Computed values

AlN7Sc3Y3 (No. 8) by r2SCAN -> density 4.994 g cm⁻³, mean nearest-neighbour (NN) spacing 2.214 Å, lattice parameter along the a axis 14.55 Å, cell length b 3.250 Å, c lattice constant 8.077 Å, β (conventional cell) 113.5 °
GeO4Ti (No. 30) by PBE -> me* 1.37 m₀
gamma-ZrH (P42/mmc) by r2SCAN -> computed band gap 0.00 eV
ordered Ge1.5Si1.5N4 (No. 174), uniaxial strain ∥ [11-20]: -3% by PBEsol -> computed minimum direct band gap 3.269 eV
Ba3MnNiO6 (No. 15) by PBE+U -> lattice parameter along the a axis 9.377 Å, cell length b 10.20 Å, c lattice constant 7.077 Å, β (conventional cell) 95.10 °
CoPtCu (P3m1), +1.5% biaxial strain in the (0001) plane by EAM (force field) -> average volume per atom 12.6 A^3/atom
N4Sn3 (No. 220) by PET-OMAD-S (machine-learned potential) -> average volume per atom 14.7 A^3/atom
NiSi2 (No. 139) by r2SCAN -> average volume per atom 12.5 A^3/atom [experiment: NiSi2 (Fm-3m): volume = 13.17 Å³/atom (diffraction)]